[DFT-PBEsol] NiMnCoFe [Pmmm]: lattice constant a = 3.453 Å, b-axis length = 3.455 Å, c-axis lattice parameter = 3.476 Å, crystallographic density Dx = 9.147 g cm⁻³, average nearest-neighbour interatomic distance = 2.442 Å, shortest Co–X distance (X in the first shell) = 2.442 Å
[DFT-PBEsol] beta-trisilicon tetranitride, +3.6% biaxial strain in the (0001) plane: lattice constant a = 7.902 Å, c-axis lattice parameter = 2.875 Å, crystallographic density Dx = 2.997 g cm⁻³, average nearest-neighbour interatomic distance = 1.761 Å, shortest N–X distance (X in the first shell) = 1.758 Å, d_max from N to its first coordination shell = 1.788 Å [measured: unstrained Si3N4 (β, P63/m): a = 7.618, c = 2.915 Å, density 3200 kg/m³]
[DFT-PBE] Ga2InN3 [P63mc], -1.5% biaxial strain in the (0001) plane: lattice constant a = 3.286 Å, c-axis lattice parameter = 16.53 Å, crystallographic density Dx = 6.367 g cm⁻³, average nearest-neighbour interatomic distance = 1.985 Å, shortest N–X distance (X in the first shell) = 1.939 Å, d_max from N to its first coordination shell = 2.191 Å
[PBE+D3(BJ)] Bi2SbSe3 [P3m1], -1% biaxial strain in the (0001) plane: lattice constant a = 4.140 Å, c-axis lattice parameter = 22.72 Å, crystallographic density Dx = 7.649 g cm⁻³, average nearest-neighbour interatomic distance = 2.901 Å, shortest Bi–X distance (X in the first shell) = 2.863 Å, d_max from Bi to its first coordination shell = 3.063 Å
[DFT-PBEsol] Ti3Pb2CaO9 [P4mm]: lattice constant a = 3.861 Å, c-axis lattice parameter = 12.28 Å, crystallographic density Dx = 6.734 g cm⁻³, average nearest-neighbour interatomic distance = 1.997 Å
[DFT-PBEsol] AlScYN3 [Imm2]: lattice constant a = 3.142 Å, b-axis length = 4.630 Å, c-axis lattice parameter = 9.442 Å, crystallographic density Dx = 4.905 g cm⁻³, average nearest-neighbour interatomic distance = 2.153 Å
[PBE+D3(BJ)] ordered W0.5Mo0.5S2 [Pm], +0.5% biaxial strain in the (001) plane: lattice constant a = 5.493 Å, b-axis length = 3.171 Å, c-axis lattice parameter = 6.269 Å, crystallographic density Dx = 6.488 g cm⁻³, average nearest-neighbour interatomic distance = 2.405 Å, shortest S–X distance (X in the first shell) = 2.402 Å
[DFT-PBEsol] Fe12Pt3Pd [I4/mmm], +1% uniaxial strain along [001]: lattice constant a = 5.157 Å, c-axis lattice parameter = 14.88 Å, crystallographic density Dx = 11.43 g cm⁻³, average nearest-neighbour interatomic distance = 2.578 Å, shortest Fe–X distance (X in the first shell) = 2.578 Å, d_max from Fe to its first coordination shell = 2.612 Å
[DFT-PBE] NiCoGe2 [Pmc21], +0.75% biaxial strain in the (100) plane: lattice constant a = 3.376 Å, b-axis length = 5.994 Å, c-axis lattice parameter = 5.352 Å, crystallographic density Dx = 8.061 g cm⁻³, average nearest-neighbour interatomic distance = 2.347 Å, shortest Co–X distance (X in the first shell) = 2.339 Å
[DFT-r2SCAN] Cu3Ba2YO7 [Pmmm], +3% uniaxial strain along [100]: lattice constant a = 3.927 Å, b-axis length = 3.832 Å, c-axis lattice parameter = 11.55 Å, crystallographic density Dx = 6.367 g cm⁻³, average nearest-neighbour interatomic distance = 2.087 Å, shortest Y–X distance (X in the first shell) = 2.395 Å [measured: Cu3Ba2YO7 (Pmmm): a = 3.816, b = 3.882, c = 11.655 Å (diffraction, on the paper's own axes); unstrained Cu3Ba2YO7 (Pmmm): density 6.38 g/cm³ (300 K, oxygen content 7-y, X-ray density)]
[DFT-r2SCAN] Pt2SnSi [Pmn21]: lattice constant a = 3.601 Å, b-axis length = 6.288 Å, c-axis lattice parameter = 6.111 Å, crystallographic density Dx = 12.89 g cm⁻³, average nearest-neighbour interatomic distance = 2.538 Å
[DFT-PBEsol] triiron carbide (Fe3C) [Pnma]: lattice constant a = 4.953 Å, b-axis length = 6.664 Å, c-axis lattice parameter = 4.391 Å, crystallographic density Dx = 8.229 g cm⁻³, average nearest-neighbour interatomic distance = 1.948 Å, shortest Fe–X distance (X in the first shell) = 1.937 Å [measured: a = 5.085, b = 6.737, c = 4.514 Å (40 K, diffraction, on the paper's own axes), density 7.729 g/cm³ (cohenite)]